r2SCAN gives InGa3B4O12 [R32] a V/N of 9.5 Å³ per atom. PBEsol predicts that SnTiSr₂O₆ [Fm3̄m] has a D_calc of 5.780 g/cc, a mean nearest-neighbour (NN) spacing of 2.124 Å, a length of lattice vector a of 7.953 Å and a mean Ti-site bond distance (CN = 6) of 1.940 Å. PBEsol gives MoTiN₂ [C2/m] a DOS within ~0.4 eV of E_F of 0.360 states/eV per atom, a G_Hill of 219.6 GPa and a Hill Young's modulus E_H of 540.6 GPa. PBE predicts that Hf₃CaBa₂O₉ [Amm2] (-1.2% axial strain in the [100] direction) has a V/N of 14.4 Å³ per atom. MACE-MPA-0+D3(BJ) (machine-learned potential) gives SnSiO₄ [Cmmm] (at p = 4 GPa) a V/N of 9.9 Å³ per atom. HSE06@PBE predicts that Mg3ZnO4 [Pm-3m] (+0.5% uniaxial strain along [110]) has a calculated direct band gap of 4.816 eV. PBEsol predicts that barium aluminum tantalate [P4/mmm] has a V/N of 12.7 Å³ per atom. PBEsol gives Co₄GeSi₃ [R3] a V/N of 11.0 Å³ per atom. PET-OMAD-S+D3(BJ) (machine-learned potential) gives W₃MoS₆Se₂ [Cm] (+0.8% axial strain in the [001] direction) a V/N of 17.1 Å³ per atom. TPSS predicts that SnCuAg₂ [Pmm2] has a DOS within ~0.2 eV of E_F of 0.268 states/eV per atom. PBEsol gives LaYSi₂O₇ [C2] a V/N of 13.6 Å³ per atom. rev-vdW-DF2 predicts that GeBiSbTe4 [R3m] (remark: doubtful) has a DOS within ~0.2 eV of E_F of 0.171 states/eV per atom. GLLB-SC predicts that yttrium tantalate [P2₁] has a calculated energy gap of 5.50 eV. Experimentally, YTaO4 (phase not stated) has an optical gap of 5.1 eV (undoped, absorption and luminescence spectra). PBE+D3(BJ) predicts that InScSe₂Te [R3m] (remark: doubtful: the gap is so narrow that the bands may be inverted) has a harmonic mean of the directional hole effective masses of 0.350 m_e. MACE-MPA-0 (machine-learned potential) predicts that Co3NiCu3Zn [P-6m2] (at 6 GPa) has a V/N of 11.2 Å³ per atom. PBEsol predicts that Ta3VO10 [P-4] has a length of lattice vector a of 6.942 Å, a cell length c of 3.960 Å, a D_calc of 6.559 g/cc and a mean nearest-neighbour (NN) spacing of 1.801 Å. r2SCAN gives WNbZr₂C₄ [C2/m] (-1.2% axial strain in the [100] direction) a V/N of 11.7 Å³ per atom. r2SCAN predicts that CuMg₆Sb [Amm2] has an E_form of -0.02 eV/atom. PBE+D3(BJ) gives ReW₃S₈ [P6̄m2] a D_calc of 7.955 g/cc, a mean nearest-neighbour (NN) spacing of 2.405 Å, a length of lattice vector a of 3.152 Å, a cell length c of 24.11 Å and a mean W-site bond distance (CN = 6) of 2.408 Å. PET-OMat-S (machine-learned potential) gives bismuth ferrite [R3c] (remark: not the ground state) a V/N of 12.9 Å³ per atom. Experimentally, it has a volume of 12.46 Å³/atom (298 K, diffraction). PBEsol gives PtTiSi₂ [Pm] (+1% axial strain in the [100] direction) a longest Ti bond length in the first coordination shell of 3.055 Å and a mean transverse normal strain of -0.430 %. r2SCAN predicts that alpha-ThSi2-type lanthanum disilicide (shear strain of +6.75% between the [110] and [001] directions) has a mean nearest-neighbour (NN) spacing of 2.587 Å, a minimum distance from Si to its nearest neighbors of 2.333 Å and a longest Si bond length in the first coordination shell of 2.482 Å. HSE06@PBE gives gallium nitride (biaxial ε_∥ = +1.5%, (0001) plane) a calculated direct band gap of 3.005 eV. Experiment gives unstrained GaN (2H, P63mc) a band gap of 3.39 eV (direct). PBEsol gives calcium carbonate [Pnma] (biaxial ε_∥ = +0.8%, (001) plane) (remark: doubtful) a harmonic mean of the directional hole effective masses of 2.613 m_e.